compound; symmetry; case; functional; result; lab value
Li2MnBr4; I41/amd; -; r²SCAN+U+rVV10; net magnetic moment 0.00 μB/atom; -
CoF₃; Imma, No. 74; -; r²SCAN+U; volume 12.5 Å³/atom; CoF3 (R-3c): volume = 12.09 Å³/atom (diffraction)
LiHgVO₄; Cmcm, No. 63; -; DFT (r2SCAN); "density 5.84 g/cm³; energy above competing phases 24 meV/atom; cohesive energy 4.49 eV/atom"; -
MgRh₆Si₄; P6̄m2, No. 187; -; DFT (r2SCAN); "density 8.12 g/cm³; energy above competing phases -12 meV/atom; cohesive energy 5.67 eV/atom; states at Fermi level 0.33 per eV per atom"; -
Ra₂MnPoO₆; Fm3̄m, No. 225; -; r²SCAN+U; volume 14.7 Å³/atom; -
Rb2NaInBr6; Fm-3m; -; r²SCAN+rVV10; calculated band gap 2.50 eV; -
spinel MnFe₂O₄; Fd3̄m, No. 227; -; r²SCAN+U; splitting of the conduction edge between the spins 2.33 eV; -
Dy₃In₁₄Mo₄S₃₂; R3m, No. 160; -; DFT (r2SCAN); volume 22.8 Å³/atom; -
VCrGeC; P63mc; no spin; DFT (r2SCAN); "density 6.87 g/cm³; cohesive energy 5.14 eV/atom; states at Fermi level 0.81 per eV per atom"; -
Tl3MoCl5; Pc; -; r²SCAN+U+rVV10; formation energy -1.11 eV/atom; -
RaCo₂ThO₆; P4/mmm, No. 123; spin polarisation off; DFT (r2SCAN); "density 9.68 g/cm³; cohesive energy 5.75 eV/atom; states at Fermi level 0.055 per eV per atom"; -
NiO(OH); C2/c; -; r²SCAN+U; volume 8.7 Å³/atom; -
Ca₃NH; P3m1, No. 156; -; DFT (r2SCAN); formation energy -0.68 eV/atom; -
rock-salt BaO; Fm-3m; gap: G0W0; the Bethe-Salpeter equation (on r²SCAN's bands); "binding energy of the lowest singlet exciton by the Bethe-Salpeter equation 0.354 eV; height of the first bright exciton above the lowest singlet 202 meV; separation of the lowest singlet from the first that isn't dark 202 meV; height of the lowest singlet exciton above the lowest triplet 19.7 meV"; exciton binding energy = 56 meV
Li₃MgNi₄O₈; R3̄m, No. 166; -; DFT (r2SCAN); net magnetic moment 0.31 μB/atom; -
Sc₄Ir₇Si₆; Im3̄m, No. 229; compare: elements; RPBE; "volume in RPBE 15.66 Å³ per atom; formation energy in RPBE -1.022 eV per atom"; -
CsTaBr₂Cl₄; C2/c, No. 15; -; r²SCAN+rVV10; net magnetic moment 0.00 μB/atom; -
La2O2(CN2); Fmmm; -; r²SCAN+rVV10; volume 15.8 Å³/atom; -
AgVI3; R-3; -; r²SCAN+rVV10; net magnetic moment 0.60 μB/atom; -
ordered Rb₀.₅Li₀.₅YSe₂; R3̄m, No. 166; -; r²SCAN+rVV10; formation energy -2.00 eV/atom; -
VCO3; R-3c; -; r²SCAN+U; "density 3.76 g/cm³; energy above competing phases 29 meV/atom"; -
Ba₂CaWO₆; I4/m, No. 87; -; DFT (PBE); formation energy -2.81 eV/atom; -
Cu₂ZnTcO₆; P1, No. 1; -; DFT (r2SCAN); "largest atomic moment 0.57 μB; magnetisation 0.11 T; size of the spin polarisation at Fermi level 100 %"; -
Tl2Cu2TiS4; P42/mcm; -; DFT (r2SCAN); net magnetic moment 0.00 μB/atom; -
K₂MgF₄; I4/mmm, No. 139; -; the RPA on the volume (on PBEsol's orbitals); volume by the RPA 14.77 Å³ per atom; -
Zn3H2Cl4; Fdd2; -; DD-RSH-CAM with spin-orbit coupling; calculated excess of the least direct gap over the band gap by DD-RSH-CAM 0.14 eV; -
LiMg₂AlO₄; Fmmm, No. 69; -; hybrid DFT (HSE06); calculated least direct gap 7.22 eV; -
B₃O₄NH₂; C2, No. 5; -; hybrid DFT (HSE06); "calculated least direct gap 9.49 eV; density 2.96 g/cm³"; -
CoCu₂Be₂; I4/mmm, No. 139; -; linear response in PBEsol; electron-phonon coupling λ 0.17; -
Ca₃Ir₂; P4₁32, No. 213; -; DFT (r2SCAN); formation energy -0.10 eV/atom; -
Cs₂MgCo₂Se₄; P4₂/nnm, No. 134; -; r²SCAN+rVV10; "largest atomic moment 2.32 μB; magnetisation 0.00 T; lead of parallel spins over the best other order -93 meV per magnetic atom"; -
SrSc₂O₄; Cmcm, No. 63; -; r²SCAN+U; net magnetic moment 0.00 μB/atom; -